Simulation summary

| Compound | Space group | System | experiment | Functional | Result |
|---|---|---|---|---|---|
| ReNiSn | P-43m | - | - | PET-OMat-S (machine-learned potential) | frequency of the highest optical mode at Γ in the computed cell 255.1 cm-1; energy per atom referenced to the F-43m atomic arrangement -60.85 meV/atom |
| Sc₂In₂GaN₅ | R-3m | - | - | GW (G0W0@HSE06) | calculated E_gap 2.94 eV |
| CuMoFe₂Pt₄ | P4/mmm | - | - | r2SCAN meta-GGA | magnetic moment 0.92 Bohr magnetons per atom |
| HgZnSSe | Cm | - | - | HSE12s | calculated E_gap 1.26 eV |
| cubic perovskite lead metastannate | - | - | PbSnO3 (Fd-3m): band gap = 2.8 eV (powder, UV-vis diffuse reflectance) | GW (G0W0@r2SCAN) | calculated min. direct gap 4.014 eV; median energy of optical transitions 7.559 eV |
| Ti₃MoAl₂ | Cmmm | - | - | DFT (PBEsol) | N(E) within ~0.2 eV of EF 0.442 states/eV per atom; Hill-averaged shear modulus GH 61.08 GPa; Hill Young's modulus EH 160.1 GPa; VRH Poisson's ratio 0.311; polycrystalline longitudinal sound velocity 6.546 km s⁻¹; aggregate shear-wave velocity VS 3.429 km s⁻¹ |
| MgFePd6 | P4/mmm | -1% biaxial strain in the (001) plane | - | DFT (PBEsol) | average volume per atom 14.3 Å³ per atom |
| Y₄CoCuPd | P2/m | - | - | r2SCAN meta-GGA | enthalpy of formation -0.27 eV atom⁻¹ |